{"formula": "fergusonite NbLaO₄", "case": "Sc_La, 25% Sc doping", "xc": "HSE06", "calculated widest gap near the Fermi level [eV]": 5.189, "calculated gap between filled and empty levels [eV]": 5.189, "experimental value": "NbLaO4 (C2/c): optical gap 4.35 eV (from a fit that allows for excitons, at an unstated temperature, by diffuse reflectance, on a powder)"}